DFT results

PBE run on EuCd2As2 in P-3m1, (0001) surface, 21.8 Å film finished: highest spin magnetic moment among all atomic sites = 6.601 μ_B
GLLB-SC run on Al₈Te₄SeS₃, 2D form finished: effective mass of electrons = 0.54 mₑ
HSE06@PBE run on (010)-oriented monoclinic KO₃Cl surface, 8.4 Å slab finished: calculated direct gap Eg,dir = 6.939 eV [measured: bulk KO3Cl (P21/m): band gap = 8.0 eV (reflection and photoemission yield spectra)]
PBEsol run on BiSbI₆, 2D form finished: heat of formation = -0.63 eV per atom
WC run on AlInN₂ in P3m1, Nᵢ⁰, periodic cell with 36 atoms finished: cell spin magnetic moment = 1 μ_B, highest spin magnetic moment among all atomic sites = 0.359 μ_B
PBE run on Ge2Se3S in P1 finished: heat of formation = -0.28 eV per atom
PBEsol run on TaNbN2 in P-6m2 finished: volume = 10.4 Å^3/atom
PET-OMat-S (machine-learned potential) run on CsCl-type CdSm in Pm3̄m finished: heat of formation = -0.34 eV per atom
PBEsol run on rutile WO2 in P42/mnm, (001) surface, 5.3 Å film finished: mean nearest-neighbour distance = 1.907 Å, geometric slab thickness excluding atomic radii = 3.897 Å, minimum interatomic distance = 1.890 Å
PBE+D3(BJ) run on 2H-tungsten diselenide, S_Se, site fraction 1/16 finished: lattice constant a = 3.269 Å, cell length c = 12.75 Å, average distance from the dopant site to its 3 nearest neighbors = 2.412 Å, change in cell volume per atom = -0.707 %
PBEsol run on Sn₄Pb in I4̄m2 finished: second-order elastic constant C44 = 21.81 GPa
PBEsol+D3 run on (101̄1)-oriented T2-Al₂MgC₂ surface, 7.9 Å slab (remark: doubtful: it includes the strain energy of another functional's geometry) finished: specific surface energy = 1.89 J/m2
rVV10 run on GeSi₁₁ in P3m1, V_Si⁰ (site 9 of 11), periodic cell with 36 atoms finished: calculated E_gap (HOMO-LUMO) = 0.000 eV
PBE run on PdSe in P-3m1 finished: electronic density of states near the Fermi level (within about 0.4 eV) = 0.560 states/eV per atom
PBE run on (112̄0)-oriented AlIn₂P₂As surface in P3m1, 6.2 Å slab finished: specific surface energy = 0.65 J/m2
Stillinger-Weber (force field) run on HgCd₂Se₂S in P3m1 finished: isotropic shear modulus μ (Hill approximation) = 28.87 GPa, E_VRH = 73.78 GPa, second-order elastic constant C11 = 97.22 GPa, second-order elastic constant C12 = 35.67 GPa, second-order elastic constant C13 = 33.00 GPa, second-order elastic constant C33 = 100.7 GPa
revPBE+D3 run on (110)-oriented zincblende cadmium telluride surface, 6.9 Å slab finished: ionisation energy = 5.12 eV [measured: ionisation energy = 5.79 eV (single crystal, (110) face, 1x1 surface)]
vdW-DF-cx run on CdSc₃C in Pm3̄m (remark: doubtful) finished: electronic density of states near the Fermi level (within about 0.4 eV) = 0.892 states/eV per atom
revPBE run on (112̄0)-oriented MoHfN₂ surface in P6̄m2, 4.4 Å slab finished: E_vac − EF = 3.39 eV
r²SCAN run on InGa2PAs2 in Imm2, (100) surface, 8.1 Å film finished: mean nearest-neighbour distance = 2.405 Å, geometric slab thickness excluding atomic radii = 6.592 Å, minimum interatomic distance = 2.319 Å
SevenNet-0 (machine-learned potential) run on CdRh₂Ge₃ in Fmm2 finished: heat of formation = -0.38 eV per atom
RPBE run on (110)-oriented CoMnTi₂ surface in P4/mmm, 8.4 Å slab finished: magnetization M = 0.29 μB per atom
rSCAN run on KCsGe₂I₆ in R3m finished: effective mass of electrons = 0.33 mₑ
PBE run on (110)-oriented GaInPt surface in F4̄3m, 4.4 Å slab finished: E_vac − EF = 4.06 eV
PBE+D3(BJ) run on (110)-oriented zincblende aluminum antimonide surface, 19.5 Å slab finished: specific surface energy = 0.76 J/m2
PBE run on (001)-oriented theta-alumina surface, 22.0 Å slab finished: specific surface energy = 1.42 J/m2 [measured: Al2O3 (phase not stated): mean surface energy = 0.9 J/m²]
r²SCAN run on (110)-oriented B2 TiCo surface in Pm3̄m, 12.7 Å slab (remark: doubtful: it includes the strain energy of another functional's geometry) finished: specific surface energy = 2.28 J/m2
PBE run on (112̄0)-oriented SiGe surface in P3̄m1, slab thickness 4.0 Å, H-passivated finished: z_max − z_min of the non-H nuclei in the slab = 1.969 Å, closest contact distance among atoms other than hydrogen = 2.352 Å
r2SCAN+rVV10 run on Na2SrV4O12 in P4/nbm finished: calculated VBM–CBM gap = 3.27 eV
MACE-MPA-0 (machine-learned potential) run on rock-salt ZrC in Fm-3m, neutral C vacancy, 32-atom cell, C-rich finished: defect formation enthalpy ΔHf = 0.91 eV
PBE run on MoNbTi₂N₄ in P3̄m1, W_Mo, site fraction 1/4 finished: electronic density of states near the Fermi level (within about 0.4 eV) = 0.585 states/eV per atom
PBEsol run on MoWS₃Se in R3m, W_Se⁰, periodic cell with 24 atoms finished: cell spin magnetic moment = 1.975 μ_B, highest spin magnetic moment among all atomic sites = 1.113 μ_B